Simulation summary

1. CdLiP (P6_3mc): r2SCAN+rVV10 density 4.47 g/cm³, energy above competing phases 65 meV/atom, cohesive energy 2.66 eV/atom
2. Ba3Sr2F10 (R-3m): GGA-PBEsol density 4.80 g/cm³
3. P4S4 (R3m): r2SCAN+D4 volume 26.6 Å³/atom; vs experiment: P4S4 (C2/c): volume = 23.57 Å³/atom (diffraction)
4. CrVO4H (Pm): r2SCAN+U+rVV10 largest atomic moment 2.40 μB, lead of parallel spins over the best other order 23.4 meV per magnetic atom